Simulation summary

Within HSE06, Bi4 Cs11 O12 Tl1 (R3, No. 146) is found to have a calculated E_gap of 3.59 eV. Within r2SCAN, AcP (R-3m) is found to have a calculated E_gap of 0.47 eV. Cs3RbTlAl3S8 (P-1) was studied in HSE06, where its calculated E_gap equals 2.66 eV. Nb5 Se4 (I4/m, No. 87) was studied in r²SCAN+rVV10, where its calculated E_gap equals 0.00 eV. Experimentally, Nb5 Se4 (I4/m) has a band gap of 0 eV (a metal, no gap). Ta9Si2B9 (Cmmm) was studied in r2SCAN, where its calculated E_gap equals 0.00 eV. Al1 Li1 Sb2 Se2 Sr3 (P2/m, No. 10) was studied in r2SCAN, where its calculated E_gap equals 0.91 eV. Within HSE06, ordered PtSe1.5S0.5 (P-3m1, No. 164) is found to have a calculated E_gap of 0.32 eV. Within HSEsol, In1 La3 O6 (R-3, No. 148) is found to have a calculated E_gap of 4.96 eV. Li1 Mg4 Sb1 Te3 (R3m, No. 160) was studied in HSE06, where its calculated E_gap equals 2.51 eV. Bi1 O6 Sm3 (Ia-3, No. 206) was studied in HSEsol (remark: 4f levels left out), where its calculated E_gap equals 3.42 eV. Within HSE06, In1 K3 Sb2 (P21/c, No. 14) is found to have a calculated E_gap of 0.89 eV. cubic cuprous selenide was studied in r2SCAN, where its calculated E_gap equals 0.00 eV. In experiments on it, the band gap is 1.2 eV (fluorite, 300 K, direct, uncertain). TiTaN3 (C2/m) was studied in r²SCAN+rVV10, where its calculated E_gap equals 1.64 eV. calcium selenide (CaSe) (P63/mmc, No. 194) was studied in HSE06, where its calculated E_gap equals 3.08 eV. When CaSe (Fm-3m) is measured, the band gap is 3.85 eV. Within r²SCAN+rVV10, Al1 In2 Li1 Sb2 Te2 (P-4m2, No. 115) is found to have a calculated E_gap of 1.03 eV. Within r2SCAN, Eu1 Ge12 Pt4 (Im-3, No. 204) is found to have a calculated E_gap of 0.00 eV. In experiments on it, the band gap is 0 eV (filled skutterudite, a metal, no gap). Co4Sb9As3 (R-3) was studied in HSE06, where its calculated E_gap equals 0.72 eV. Cs3Cu2AlSn2S8 (P422) was studied in HSE06, where its calculated E_gap equals 2.67 eV. ATO-type aluminium phosphate was studied in HSE06, where its calculated E_gap equals 7.48 eV. Measurements on AlPO4 (phase not stated) find an optical gap of 8.1 eV. cadmium(II) chloride (CdCl2) (R-3m, No. 166) was studied in evGW0, where its calculated E_gap equals 6.22 eV. As measured, it has a band gap of 6.4 eV (single crystal, near-normal-incidence reflectance). Be1 Mg1 S2 (Pna21, No. 33) was studied in HSE06, where its calculated E_gap equals 5.14 eV. Within r2SCAN, Ag1 Ga1 Mg4 S6 (P3, No. 143) is found to have a calculated E_gap of 2.67 eV. Al2 In1 O6 Y1 (Pmc21, No. 26) was studied in DD-RSH-CAM with spin-orbit coupling, where its calculated E_gap equals 6.19 eV. Within PBEsol, N5 Th4 Ti1 (Immm, No. 71) is found to have a calculated E_gap of 0.00 eV. Within HSE06, high-temperature barium metasilicate is found to have a calculated E_gap of 6.38 eV. Within r²SCAN+rVV10, ordered Cs3Ga0.5Al1.5AsSe3 (P21, No. 4) is found to have a calculated E_gap of 2.03 eV. Within HSE06, ordered K0.25Na0.75Mg0.875Zn0.125H3 (R-3, No. 148) is found to have a calculated E_gap of 3.44 eV. Within r2SCAN, B1 zirconium mononitride is found to have a calculated E_gap of 0.00 eV. Experiment gives it a band gap of 0 eV (a metal, no gap). Within HSE06, Co1 Cu1 Hf3 In1 Ir1 Sb2 (Pm, No. 6) is found to have a calculated E_gap of 0.00 eV. Within r²SCAN+rVV10, O11 S2 V2 (R32, No. 155) is found to have a calculated E_gap of 0.90 eV. Within HSE06, CaPtSiO5 (Pbam) is found to have a calculated E_gap of 3.14 eV. Within HSE06, O20 S3 Te6 (Pm, No. 6) is found to have a calculated E_gap of 4.36 eV.